DFT-PBEsol run on CsSrGaCl6 (space group P312) finished: volume = 34.3 Å³ per atom
DFT-r2SCAN run on MoNbN2 (space group #26) finished: volume = 10.5 Å³ per atom
r²SCAN+D3(BJ) run on Zn3Cd4S5Te2 (space group #160), 1.5 GPa finished: volume = 24.3 Å³ per atom
DFT-r2SCAN run on ZnTe, (111) biaxial strain, ε = +2.25% finished: volume = 29.5 Å³ per atom [expt.: unstrained ZnTe (F-43m): volume 28.08 Å³/atom (diffraction)]